Calculations on zinc-blende SiGe in F-43m with GW (G₀W₀@PBE) yield a calculated direct band gap of 2.229 eV.
Calculations on GaAlO3 in R3m (+1% biaxial strain in the (0001) plane) with HSE06@PBE yield a calculated direct band gap of 3.622 eV. Experiment gives GaAlO3 (alloy, R-3c) a band gap of 6.45 eV (film, XPS energy-loss onset).
With DFT-PBE, we obtain for Ga2AlP3 in P3m1 a calculated direct band gap of 1.705 eV.
Calculations on half-Heusler NbCoSn with HSEsol yield a calculated direct band gap of 1.701 eV.
Calculations on Mg3NF3 in Pm-3m (ε_biax = -1.2% in the (111) plane) with DFT-PBEsol yield a calculated direct band gap of 3.785 eV.
With GW (G₀W₀@PBE), we obtain for antifluorite Rb2Te in Fm-3m a calculated direct band gap of 3.571 eV.
Calculations on marcasite FeS2 in Pnnm (at 10 GPa) with PBE0 yield a calculated direct band gap of 3.478 eV.
Calculations on AlB2N2P in P3m1 with LAK yield a calculated direct band gap of 1.971 eV.
With HSE06@PBE, we obtain for 3C-silicon carbide in F-43m (10 GPa) a calculated direct band gap of 5.829 eV. Measurements on SiC (cubic, F-43m) at ambient pressure find a smallest direct gap of 6.0 eV (300 K).
Calculations on MgZnO2 in P-6m2 (+2% [1-100] uniaxial strain, lateral dimensions fixed) with HSE06@PBE yield a calculated direct band gap of 3.740 eV. In experiments on MgZnO2 (alloy, P63mc), the band gap is 4.5 eV (film).
Calculations on AlSb in F-43m (at 1 GPa) with PBE0 yield a calculated direct band gap of 3.244 eV. When AlSb (F-43m) at ambient pressure is measured, the smallest direct gap is 2.22 eV (300 K, optical).
With GW (G₀W₀@PBE), we obtain for B3 beryllium telluride (ε_biax = -1.6% in the (001) plane) a calculated direct band gap of 4.554 eV. In experiments on unstrained BeTe (F-43m), the smallest direct gap is 4.1 eV (298 K).
With GLLB-SC, we obtain for scheelite zirconium germanate a calculated direct band gap of 6.941 eV.
Calculations on ruthenium disulfide in Pa-3 (at the lattice parameters of RuSe2) with WC yield a calculated direct band gap of 0.668 eV. In experiments on unstrained RuS2 (Pa-3), the smallest direct gap is 1.85 eV.
Calculations on ScInN2 in R-3m (ε_biax = +2.4% in the (10-10) plane) with DFT-r2SCAN yield a calculated direct band gap of 2.660 eV.
With PBE0@PBE, we obtain for brucite (MgH2O2) a calculated direct band gap of 7.285 eV.
Calculations on NaCl-type cesium fluoride (2 GPa) with GW (G₀W₀@PBE) yield a calculated direct band gap of 8.369 eV.
Calculations on PbHgO2 in R-3m with HSE06@PBE yield a calculated direct band gap of 2.648 eV.
With DFT-PBE, we obtain for reidite-type hafnium silicate a calculated direct band gap of 5.060 eV.
Calculations on zinc-blende InP in F-43m (-1% biaxial strain in the (110) plane) with LDA (VWN) yield a calculated direct band gap of 0.444 eV. When unstrained InP (zincblende, F-43m) is measured, the band gap is 1.34 eV (300 K).
With GW (G₀W₀@PBE), we obtain for HfSiC2 in R3m a calculated direct band gap of 1.746 eV.
Calculations on Y2InN3 in P-3m1 (on the lattice of Sc2InN3) with r2SCAN0 yield a calculated direct band gap of 3.750 eV.
With HSE06@PBE, we obtain for sinoite (disilicon dinitride oxide) (8 GPa) a calculated direct band gap of 7.167 eV.
Calculations on defect chalcopyrite HgAl2S4 with DFT-PBEsol yield a calculated direct band gap of 2.164 eV.